MgO (magnesium monoxide); PET-MAD-S 1.6 (machine-learned potential); atomic volume: 9 Å3/atom; vs measured: volume = 9.33 Å³/atom (298 K, diffraction)
In2Ga3As5 [Imm2]; PBE; atomic volume: 26 Å3/atom
intermetallic NiCu2 (100) surface [Immm], t_film = 3.7 Å; PBEsol; vacuum work function: 4.6 eV
PbBrI [R3m], sheet, 1 layer; rev-vdW-DF2; average nearest-neighbor distance ⟨dNN⟩: 3.124 Å; separation of the outermost nuclei along the surface normal: 3.594 Å; unit cell dimension a: 4.484 Å
TaSeS [R3m], ultrathin sheet, 1 ML; PBE+D3(BJ) (remark: doubtful); vacuum work function: 5.7 eV
Mo3GeSi5 [Fmm2], neutral Si vacancy (next to 3 Ge, 5 Mo and 2 Si), 27-atom cell, from the pure elements; r²SCAN+SOC (remark: doubtful: it includes the strain energy of another functional's geometry); formation energy E_f: 2.7 eV
Ga4AlN3P2 (11-20) surface [R3m], t_film = 3.4 Å; MACE-MPA-0 (machine-learned potential); surface energy: 0.5 J m⁻²
rocksalt indium mononitride [Fm-3m]; r2SCAN; polycrystalline P-wave velocity: 6.256 km/s; aggregate shear-wave velocity VS: 3.590 km/s; Debye characteristic temperature from elastic data: 509.4 K; vs measured: InN (P63mc): Debye temperature = 660 K (calorimetric, fit over narrow temperature range, heat capacity Debye fit)
lead cadmium telluride PbCdTe2 [R-3m], (10-10) face, t_film = 7.8 Å; LDA; theoretical electronic band gap: 0.7 eV
ordered BiBr0.5I2.5 [Cm], ultrathin sheet, thickness of 2 layers; PBE+D3(BJ); theoretical minimum direct band gap: 2.409 eV
C15 CaIr2, neutral iridium-on-calcium antisite (Ir_Ca), 24 atoms/cell; r2SCAN; average DOS within approximately ±0.4 eV of the Fermi level: 0.856 states/eV per atom
tetragonal germanium monoarsenide (100) surface, t_film = 16.8 Å; PET-MAD-S 1.6 (machine-learned potential); surface energy: 0.6 J m⁻²
TiP-type HfP [P63/mmc], neutral Hf vacancy, 32-atom cell, Hf-rich; PET-OMat-S (machine-learned potential); formation energy E_f: 3.0 eV
Zr6CN5 (100) surface [C2/m], t_film = 4.9 Å; SevenNet-0 (machine-learned potential); surface energy: 2.3 J m⁻²
ordered PtZn0.5Hg0.5Si2 [P-3m1]; SevenNet-l3i5 (machine-learned potential); atomic volume: 19 Å3/atom
half-Heusler YNiBi (110) surface [F-43m], t_film = 13.5 Å; PBEsol (remark: doubtful: the gap is so narrow that the bands may be crossed or inverted); theoretical minimum direct band gap: 0.068 eV
SnGeSeTe [P4mm], (110) surface, 5.9 Å film; TPSS; E_vac − E_CBM: 3.3 eV
TiReFeCo [P4mm]; LDA; unit cell dimension a: 2.944 Å; cell length c: 5.651 Å
A15 Ti3Ir [Pm-3n], Pt substituting for Ir, 1 in 8; LAK (remark: doubtful: it includes the strain energy of another functional's geometry); energy of substitution: -0.2 eV
NiAs-type vanadium monophosphide (10-10) surface [P63/mmc], t_film = 10.7 Å; rVV10; vacuum work function: 4.9 eV
Sc4InN5 [C2/m]; PBEsol (remark: without LO-TO splitting); maximum zone-center phonon frequency (no LO-TO splitting): 594 cm-1
intermetallic CoAg (11-20) surface [R-3m], t_film = 8.0 Å; PBEsol; vacuum work function: 4.3 eV
ordered Zn0.75Cd0.25SeO3 [P-1]; PBEsol; me*: 0.64 m_0
intermetallic Ag5CuSn6 [R-3]; LAK (remark: doubtful: it includes the strain energy of another functional's geometry); heat of formation: 0.3 eV per atom
CsCl-type CsBr [Pm-3m]; SevenNet-0 (machine-learned potential); atomic volume: 42 Å3/atom
Na2GeO3 (sodium metagermanate) [Cmc21], boron on the germanium site (B_Ge), 1/6 substitution; PBEsol; unit cell dimension a: 10.70 Å; cell parameter along the b axis: 6.236 Å; cell length c: 4.873 Å; doped-site bond distance d_avg, averaged over the 4 nearest neighbours: 1.486 Å; lattice volume change on a per-atom basis: -2.846 %
ordered K0.5Li0.5Ti2O4 [F-43m], neutral oxygen vacancy (V_O) (3-fold site), 28 atoms/cell; PBE; average outward displacement of the defect's nearest neighbors: 0.243 Å; maximum atomic displacement in the host lattice: 0.571 Å
scandium indium nitride Sc2InN3 [P-3m1], cadmium on the indium site (Cd_In), 1/6 substitution; rSCAN (remark: doubtful: it includes the strain energy of another functional's geometry); energy of substitution: 1.7 eV
ordered InAs0.5Sb0.5 [R3m], neutral arsenic-on-antimony antisite (As_Sb) (site 2 of 2), 32-atom supercell, referenced to the pure elements; PBEsol; formation energy E_f: -0.3 eV
molybdenum carbide Mo6C5 [C2/m]; SevenNet-l3i5 (machine-learned potential); heat of formation: 0.0 eV per atom
ScInAl2N4 [P3m1], (11-20) surface, 6.6 Å film; PBE; E_vac − E_CBM: 3.3 eV
ordered TiPtSi0.25Ge0.75 [P-43m]; MACE-MPA-0 (machine-learned potential); incompressibility: 166 GPa